Ba2As2S5 (Pca21): theory against experiment

### Volume
| source | value | notes |
|---|---|---|
| lab | 26.64 Å³/atom | diffraction |
| r²SCAN+rVV10 | 26.47 Å³/atom | calculated |

### Band gap
| source | value | notes |
|---|---|---|
| lab | 2.02 eV | powder, diffuse reflectance |
| r²SCAN+rVV10 | 1.52 eV | calculated |
| HSE | 2.01 eV | calculated |